Calculated properties

GW (G0W0 from LDA) run on zinc blende BeS (space group F-43m), -1% strain applied along the [001] axis finished: computed bandgap energy = 4.47 eV [experiment: unstrained BeS (F-43m): band gap = 5.5 eV]
PBEsol+D3(BJ) run on Ga2NCl, two-dimensional (2D) nanosheet finished: hole effective mass (harmonic mean over directions) = 0.501 m₀
DFT (PBEsol) run on Tl2Te5 (space group I4/m) finished: volumetric mass density = 7.429 g/cm³, ⟨dNN⟩ = 2.925 angstrom, cell parameter a = 7.950 angstrom, lattice constant c = 7.404 angstrom, ⟨d⟩ from the Tl site to its 4 NNs = 2.911 angstrom
PBE+rVV10L run on SnCuLu (space group P6_3mc), (10-10) plane strained biaxially by +1.6% finished: N(E) within ~0.2 eV of EF = 0.154 states/eV per atom
DFT (r2SCAN) run on Ga4Ag3 (space group I4/mmm) finished: volumetric mass density = 8.215 g/cm³, ⟨dNN⟩ = 2.877 angstrom, cell parameter a = 2.917 angstrom, lattice constant c = 28.62 angstrom, first-shell ⟨d⟩ at the Ga site = 2.957 angstrom
DFT (PBEsol) run on VWSi2 (space group Pmmm) finished: N(E) within ~0.2 eV of EF = 0.671 states/eV per atom, ⟨vF⟩ = 5.112 10⁵ m/s
LDA (VWN) run on CuBiCl4 (space group C2/m) finished: computed smallest direct gap = 0.639 eV
DFT (r2SCAN) run on CdS (space group Cmcm), lattice fixed to that of MnS finished: B0 = 68 GPa [experiment: unstrained CdS (wurtzite, P63mc): bulk modulus = 62.7 GPa]
DFT (PBE) run on MnCuCoNi5 (space group Pmmm) finished: N(E) within ~0.2 eV of EF = 1.011 states/eV per atom, spin polarization near EF = -25.54 %, maximum spin magnetic moment on a single atom = 2.874 μB
DFT (PBE) run on MgSiO3 (space group R32), +2.4% strain applied along the [1-100] axis finished: energy difference ΔE with respect to the unstrained lattice = 4.124 meV atom⁻¹, uniaxial tensile stress (negative in compression) = 6.300 GPa
DFT (PBE) run on Mo (space group Im-3m), (001) plane strained biaxially by +1.6% finished: volumetric mass density = 9.899 g/cm³, ⟨dNN⟩ = 2.755 angstrom, minimum first-shell coordination distance d_min of Mo = 2.755 angstrom, distance from Mo to its farthest first-shell neighbor = 2.755 angstrom, out-of-plane strain ε⊥ for the (001) orientation = -0.994 % [experiment: unstrained Mo (bcc, Im-3m): density = 10.21 g/cm³ (293 K)]
DFT (PBE) run on rock salt BiSc (space group Fm-3m) (remark: without LO-TO splitting) finished: ω_max(Γ) = 184 cm⁻¹
DFT (PBEsol) run on NbTaLiNaO6 (space group R3) finished: cell parameter a = 5.344 angstrom, lattice constant c = 13.76 angstrom, volumetric mass density = 5.851 g/cm³, ⟨dNN⟩ = 1.973 angstrom
DFT (PBEsol) run on Sc5GaN6 (space group Amm2), (001) plane strained biaxially by -1% finished: hole effective mass (harmonic mean over directions) = 0.369 m₀, energy difference ΔE with respect to the unstrained lattice = 2.107 meV atom⁻¹, mean in-plane stress (negative in compression) = -2.538 GPa
DFT (PBEsol) run on Cd2Li (space group P6/mmm), lattice fixed to that of LiAg2 finished: N(E) within ~0.2 eV of EF = 0.230 states/eV per atom, ⟨vF⟩ = 11.41 10⁵ m/s
PET-OMAD-S (machine-learned potential) run on Cd2SSe (space group P3m1) (remark: without LO-TO splitting) finished: ω_max(Γ) = 261 cm⁻¹
LAK run on CaF2-type CoSi2, under 15 GPa pressure finished: N(E) within ~0.2 eV of EF = 0.303 states/eV per atom, ⟨vF⟩ = 8.106 10⁵ m/s
DFT (PBEsol) run on Bi2Te3, sheet finished: computed smallest direct gap = 1.332 eV
SevenNet-l3i5 (machine-learned potential) run on InZnScO4 (space group R3m), (0001) plane strained biaxially by +1% finished: volume = 13.2 Å^3/atom
DFT (LDA) run on ZnCdSeTe (space group P3m1), (11-20) plane strained biaxially by +1.5% finished: me* = 0.07 m₀
AM05 run on L12 Co3Ti (remark: doubtful) finished: ⟨vF⟩ = 2.242 10⁵ m/s
DFT (r2SCAN) run on Na4H3F (space group P4/mmm), +0.75% shear strain between [110] and [001] finished: energy difference ΔE with respect to the unstrained lattice = 0.039 meV atom⁻¹, σ_shear = 0.169 GPa
PET-MAD-S 1.6 (machine-learned potential) run on GeScGaS4 (space group I-4m2) finished: ΔHf = -0.97 eV atom⁻¹
DFT (PBEsol) run on NbTaC2 (space group P-6), +0.75% strain applied along the [0001] axis finished: N(E) within ~0.4 eV of EF = 0.571 states/eV per atom
PET-OMat-S (machine-learned potential) run on Pt7Cd (space group Fm-3m) finished: B0 = 217 GPa
DFT (r2SCAN) run on HfSrC4 (space group C2/m) finished: total DOS at the Fermi energy = 0.223 states/eV per atom
DFT (r2SCAN) run on TiSn2O6 (space group C2) finished: computed bandgap energy = 3.46 eV
PET-MAD-S 1.6 (machine-learned potential) run on NbN (space group Fm-3m) finished: B0 = 250 GPa [experiment: bulk modulus = 348 GPa]
HSE06@PBE run on Mg3F2Br4 (space group I4/mmm), +2.4% biaxial strain in the (001) plane finished: computed smallest direct gap = 4.407 eV
DFT (PBE) run on MnS (space group R-3m), +1.6% uniaxial strain along [0001], other dimensions held finished: ⟨dNN⟩ = 2.579 angstrom, minimum first-shell coordination distance d_min of Mn = 2.579 angstrom, distance from Mn to its farthest first-shell neighbor = 2.579 angstrom
HSE03 run on Na2K2H4SeS3 (space group Cm), strained +4.5% in shear between [100] and [010] finished: computed smallest direct gap = 3.714 eV
DFT (PBEsol) run on Zn2CdO3 (space group Imm2), (001) plane strained biaxially by +3% finished: distance from Zn to its farthest first-shell neighbor = 1.994 angstrom, out-of-plane strain ε⊥ for the (001) orientation = -5.079 %